Simulation summary

r2SCAN+SOC run on rhombohedral Hf2CTe [R3m] finished: computed band gap = 0.0 eV
HSE06 run on tetragonal SnAuCu [I4/mmm] finished: computed band gap = 0.0 eV
HSE06 run on Li2TaNbFe2Sn2 [P-4m2], 1 + 1 superlattice finished: computed band gap = 1.3 eV
LDA (VWN) run on tetragonal ZnPdPtSc [I-4m2] finished: computed band gap = 0.0 eV
HSE06 run on tetragonal ZnMgC [P4/mmm], 2:2 superlattice finished: computed band gap = 1.1 eV
HSE06 run on VPt2Ga [P63/mmc] finished: computed band gap = 0.0 eV
HLE17 run on rhombohedral CaNaCl3 [R3c] finished: computed band gap = 6.7 eV
PBEsol run on tetragonal lead(IV) sulfide [I4/mcm] finished: computed band gap = 0.0 eV
r2SCAN run on hexagonal Pt2YGe [P63/mmc] finished: computed band gap = 0.0 eV
HSE06 run on trigonal WMoVSi3C6 [P3m1], 1:1 superlattice finished: computed band gap = 0.0 eV
MVS run on tetragonal Sn4Ag2ZrHf [P4mm] finished: computed band gap = 0.0 eV
PBEsol run on tetragonal WMoB [P4/mbm], 1:1 superlattice finished: computed band gap = 0.0 eV
PBEsol+D3(BJ)+SOC run on ceria (CeO2) [Fm-3m] finished: computed band gap = 1.9 eV; vs experiment: band gap = 3.2 eV (bulk)
DD-PBE0 run on tetragonal Ti2PbBaO6 [P4mm], 2:2 superlattice finished: computed band gap = 2.9 eV
OFR2 run on tetragonal UPS [P4/nmm] finished: computed band gap = 0.0 eV; vs experiment: band gap = 0 eV (metallic, no gap)
HSE06 run on cubic calcium metagermanate perovskite finished: computed band gap = 2.8 eV
r2SCAN run on rhombohedral BiRu3Ti2Sb [R3m], 1:1 superlattice finished: computed band gap = 0.5 eV
PBEsol+DMFT run on orthorhombic AlPtCoTi [Pmma] finished: computed band gap = 0.0 eV
HSE06 run on zeta-phase Ta4C3 finished: computed band gap = 0.0 eV
HSE06 run on tetragonal Cu2MgCa [P4/mmm] finished: computed band gap = 0.0 eV
MGGAC run on hexagonal SnCu2Sb [P-6m2] finished: computed band gap = 0.0 eV
rVV10 run on monoclinic SnZrS2TeSe [Pm], 2:2 superlattice finished: computed band gap = 0.0 eV
PBEsol run on cubic ReSSe [F-43m] finished: computed band gap = 0.4 eV; vs experiment: ReSSe (alloy, P-1): optical gap = 1.39 eV (exciton peak in optical absorption)
mBEEF run on orthorhombic Cu2Pd3Sb [Cmmm] finished: computed band gap = 0.0 eV